(001)-oriented B20 manganese silicide surface (space group P213, #198), 4.5 Å slab
functional: PBE
N(E) within ~0.2 eV of E_F: 0.635 states/eV per atom
degree of spin polarisation around E_F: -19.54 %
maximum spin magnetic moment on a single atom: 2.740 μB

(010)-oriented ordered W0.5Mo0.5 surface (space group Cmmm, #65), 11.1 Å slab
functional: RPBE
N(E) within ~0.2 eV of E_F: 0.750 states/eV per atom

(001)-oriented CoNiAl2 surface (space group Cmcm, #63), 4.1 Å slab
functional: PBE
N(E) within ~0.2 eV of E_F: 0.787 states/eV per atom
maximum spin magnetic moment on a single atom: 0.000 μB

(11-20)-oriented HfMoN2 surface (space group P-6m2, #187), 8.9 Å slab
functional: PBEsol
N(E) within ~0.2 eV of E_F: 0.613 states/eV per atom

PdAuSn8 (space group C222), (010) surface, 17.3 Å film
functional: PBEsol
remark: doubtful
N(E) within ~0.2 eV of E_F: 0.458 states/eV per atom

TaWO4 (space group Cmmm), (100) surface, 10.5 Å film
functional: PBE
N(E) within ~0.2 eV of E_F: 0.462 states/eV per atom

ordered Hf0.5Ti0.5GeSi (space group F222, #22)
functional: PBE
N(E) within ~0.2 eV of E_F: 0.340 states/eV per atom

RbRu2Ge2 (space group Fddd, #70)
functional: optB88-vdW
remark: doubtful
N(E) within ~0.2 eV of E_F: 0.499 states/eV per atom

(100)-oriented Au3CuSn4 surface (space group C2/m, #12), 10.8 Å slab
functional: PBEsol
N(E) within ~0.2 eV of E_F: 0.478 states/eV per atom

WVO4 (space group Cmmm), (100) surface, 6.6 Å film
functional: PBE
N(E) within ~0.2 eV of E_F: 0.295 states/eV per atom
degree of spin polarisation around E_F: 48.22 %
maximum spin magnetic moment on a single atom: 1.004 μB

BaScGa8 (space group C2/m), (010) surface, 6.9 Å film
functional: rev-vdW-DF2
remark: doubtful
N(E) within ~0.2 eV of E_F: 0.440 states/eV per atom

SrCuP (space group P63/mmc, #194)
functional: PBE
remark: doubtful
N(E) within ~0.2 eV of E_F: 0.082 states/eV per atom

Al, (111) film, about 12 Å thick, with Sb for the outermost Al
functional: r²SCAN+D4
remark: doubtful: the k-mesh, or the interpolation on it, may be too coarse
N(E) within ~0.2 eV of E_F: 0.378 states/eV per atom

LaIr2As2 (space group P4/nmm)
functional: PW91
N(E) within ~0.2 eV of E_F: 0.575 states/eV per atom

ScTaFe2 (space group Fm-3m), (110) surface, 8.6 Å film
functional: PBEsol
remark: doubtful
N(E) within ~0.2 eV of E_F: 1.101 states/eV per atom

titanium disilicide (TiSi2), (100) thin film, thickness of about 7 Å, with substitution of the outermost Ti by Ta
functional: LDA
N(E) within ~0.2 eV of E_F: 0.637 states/eV per atom

(11-20)-oriented AlB2-type hafnium diboride surface (space group P6/mmm, #191), 6.3 Å slab
functional: r2SCAN
N(E) within ~0.2 eV of E_F: 0.341 states/eV per atom

CoAg2Sn2 (space group P-6m2), (11-20) surface, 4.4 Å film
functional: PBEsol
N(E) within ~0.2 eV of E_F: 0.922 states/eV per atom
degree of spin polarisation around E_F: -35.35 %
maximum spin magnetic moment on a single atom: 0.937 μB

(110)-oriented PtAgCu2 surface (space group Pmm2, #25), 8.8 Å slab
functional: r2SCAN
remark: doubtful
N(E) within ~0.2 eV of E_F: 0.384 states/eV per atom

NbW2S6 (space group Cm, #8), two-dimensional crystal, 1 ML
functional: PBE+D3(BJ)
N(E) within ~0.2 eV of E_F: 0.395 states/eV per atom

ordered Hf0.5Ti0.5Ge0.5Si1.5, (100) thin film, approximately 9 Å thick, indexed in the unit cell of the ordered structure
functional: PBE
N(E) within ~0.2 eV of E_F: 0.493 states/eV per atom

trivanadium tetrasulfide (V3S4) (space group P63/m, #176), (0001)-oriented surface, 6.4 Å slab
functional: vdW-DF
N(E) within ~0.2 eV of E_F: 0.775 states/eV per atom

Cu, (0001) film, about 8 Å thick, with Rh for the outermost Cu
functional: PBE
N(E) within ~0.2 eV of E_F: 1.010 states/eV per atom

Ag2CuSn (space group Pmmn, #59)
functional: PBE
N(E) within ~0.2 eV of E_F: 0.297 states/eV per atom

(11-20)-oriented MoSiC2 surface (space group R3m, #160), 9.3 Å slab
functional: PBE
N(E) within ~0.2 eV of E_F: 0.470 states/eV per atom

(001)-oriented WGe surface (space group P213, #198), 12.5 Å slab
functional: r2SCAN
N(E) within ~0.2 eV of E_F: 0.513 states/eV per atom

Ni2SeS (space group P-6m2), (11-20) surface, 5.4 Å film
functional: RPBE
N(E) within ~0.2 eV of E_F: 0.837 states/eV per atom

RuCuAl2 (space group P4/mmm), (110) surface, 8.6 Å film
functional: PBE
N(E) within ~0.2 eV of E_F: 0.391 states/eV per atom

L12 Fe3Pt (space group Pm-3m), (111) surface, 8.5 Å film
functional: LDA
N(E) within ~0.2 eV of E_F: 1.350 states/eV per atom
degree of spin polarisation around E_F: -39.63 %
maximum spin magnetic moment on a single atom: 2.673 μB

(010)-oriented Rh2Sn surface (space group Pnma, #62), 4.2 Å slab
functional: revPBE
N(E) within ~0.2 eV of E_F: 1.050 states/eV per atom

PdNiSn2 (space group Pmn21), (100) surface, 7.7 Å film
functional: PBE
N(E) within ~0.2 eV of E_F: 0.498 states/eV per atom

tetragonal iron hemiboride
functional: LDA
N(E) within ~0.2 eV of E_F: 0.997 states/eV per atom
degree of spin polarisation around E_F: 3.97 %
maximum spin magnetic moment on a single atom: 1.431 μB
experimental value: ordered moment 1.9 μB (tetragonal CuAl2-type, for Fe)